Computed values

Q: What does WC give for a 2D slab of gallium selenide?
A: The calculated direct gap Eg,dir is 1.845 eV.

Task: estimate the rev-vdW-DF2 result for a sheet of Sn2Ge2SSe3.
Answer: calculated direct gap Eg,dir 1.032 eV

Q: What does PBE give for ScAlIn2N4 (P2/m, no. 10) (ε_biax = +2% in the (001) plane, all other strains zero)?
A: The calculated direct gap Eg,dir is 0.839 eV.

Task: estimate the PBE result for ScGaBi2O6 (R3, no. 146) (uniaxial [11-20] strain of -0.8%).
Answer: calculated direct gap Eg,dir 3.164 eV

Task: estimate the PBE0@PBE result for GaAlO3 (Cm, no. 8) (ε_biax = -2.4% in the (100) plane, all other strains zero).
Answer: calculated direct gap Eg,dir 6.339 eV
Experimentally, GaAlO3 (alloy, R-3c) has a band gap of 6.45 eV (film, XPS energy-loss onset).

Task: estimate the PBEsol result for θ-alumina (C2/m, no. 12) (ε_biax = +3% in the (001) plane, all other strains zero).
Answer: calculated direct gap Eg,dir 4.195 eV
In experiments on unstrained Al2O3 (α, R-3c), the band gap is 8.7 eV (single crystal).

Task: estimate the HSE06@PBE result for ordered Sn0.2Ge0.8Te (Cm, no. 8) ((001)-plane biaxial strain: +2.4%) (remark: doubtful: the step to a band edge, which was taken from another method's bands, may not hold here).
Answer: calculated direct gap Eg,dir 0.845 eV

Task: estimate the HSE06@PBE result for HgF2 (Fm-3m).
Answer: calculated direct gap Eg,dir 2.956 eV

Task: estimate the PBEsol result for silver aluminate (P63/mmc, no. 194).
Answer: calculated direct gap Eg,dir 2.638 eV

Task: estimate the HSE06 result for α-cesium chloride (Pm-3m, no. 221).
Answer: calculated direct gap Eg,dir 6.328 eV
Experimentally, it has a band gap of 8.3 eV (CsCl type, mostly low-temperature values).

Task: estimate the PBE result for HfZr4O10 (I4/mmm) (-2.25% biaxial strain in the (001) plane).
Answer: calculated direct gap Eg,dir 3.605 eV

Q: What does GW (G₀W₀@PBE) give for Mg2SnSiN4 (I-4, no. 82) (at 8 GPa)?
A: The calculated direct gap Eg,dir is 4.084 eV.

Q: What does PBE give for NaLaHf2O6 (I-42m)?
A: The calculated direct gap Eg,dir is 4.044 eV.

Q: What does PBE0@PBE give for Y4MgZnSe8 (F-43m, no. 216)?
A: The calculated direct gap Eg,dir is 2.257 eV.

Q: What does LDA give for ordered Hf0.5Zr0.5S2 (P-3m1, no. 164)?
A: The calculated direct gap Eg,dir is 1.304 eV.

Task: estimate the HSE06@PBE result for YAlO3 (R-3c).
Answer: calculated direct gap Eg,dir 7.077 eV

Task: estimate the HSE06 result for hexagonal chromium disilicide (uniaxial [0001] strain of +3%).
Answer: calculated direct gap Eg,dir 1.670 eV
In the lab, unstrained CrSi2 (P6222) shows a smallest direct gap of 0.67 eV (optical absorption).

Task: estimate the PBE0@PBE result for zinc metastannate (R32, no. 155) (at 15 GPa).
Answer: calculated direct gap Eg,dir 4.253 eV
In experiments on ZnSnO3 (R-3) at ambient pressure, the band gap is 3.7 eV (powder, optical absorption).

Task: estimate the HSEsol result for ZnBi2SnO6 (R3, no. 146).
Answer: calculated direct gap Eg,dir 4.465 eV

Q: What does HSE06@PBE give for ordered Ga0.5Al0.5N (P3m1, no. 156) ((11-20)-plane biaxial strain: +2%)?
A: The calculated direct gap Eg,dir is 3.799 eV.

Task: estimate the PBE result for ScBi2AlO6 (P-6m2, no. 187).
Answer: calculated direct gap Eg,dir 1.635 eV

Q: What does LDA give for C3Si (P3m1, no. 156) (shear strain of +1.2% between the [0001] and [1-100] directions)?
A: The calculated direct gap Eg,dir is 3.520 eV.

Q: What does GW (G₀W₀@PBE) give for wurtzite beryllium oxide (shear strain of +2.25% between the [0001] and [11-20] directions)?
A: The calculated direct gap Eg,dir is 10.30 eV.
Measurements on unstrained BeO (P63mc) find a band gap of 10.6 eV.

Q: What does GFN1-xTB (tight binding) give for ordered W0.5Mo0.5S2 (C2/m, no. 12) (at 6 GPa)?
A: The calculated direct gap Eg,dir is 1.798 eV.
In the lab, W0.5Mo0.5S2 (alloy, P63/mmc) at ambient pressure shows a smallest direct gap of 1.86 eV (300 K, A exciton transition energy, exciton binding not added).

Q: What does GW (G₀W₀@PBE) give for CsCl-type lithium chloride?
A: The calculated direct gap Eg,dir is 7.355 eV.
In experiments on LiCl (rock salt, Fm-3m), the band gap is 9.4 eV (mostly low-temperature values).

Q: What does PBE give for ordered Ge1.5Si1.5N4 (Imm2, no. 44) (ε_biax = -2.25% in the (001) plane, all other strains zero)?
A: The calculated direct gap Eg,dir is 2.373 eV.

Q: What does HSE06@PBE give for CdZn2S2Se (P3m1, no. 156)?
A: The calculated direct gap Eg,dir is 1.629 eV.

Task: estimate the r2SCAN result for geikielite (magnesium titanate).
Answer: calculated direct gap Eg,dir 4.219 eV
Experiment gives it a band gap of 3.7 eV (geikielite).

Q: What does r2SCAN give for ZrSiC2 (P3m1, no. 156)?
A: The calculated direct gap Eg,dir is 1.285 eV.

Q: What does PBE0@PBE give for Sn3Ge2SiN8 (Pm, no. 6) ((001)-plane biaxial strain: +1%)?
A: The calculated direct gap Eg,dir is 3.009 eV.

Q: What does GW (G₀W₀@PBE) give for ReO3-type tungsten trioxide (uniaxial [110] strain of -3%)?
A: The calculated direct gap Eg,dir is 2.018 eV.
Experimentally, unstrained WO3 (P21/c) has a smallest direct gap of 3.5 eV (direct optical gap, photoelectrochemical).

Task: estimate the r2SCAN result for BiSeS (C2/m).
Answer: calculated direct gap Eg,dir 1.195 eV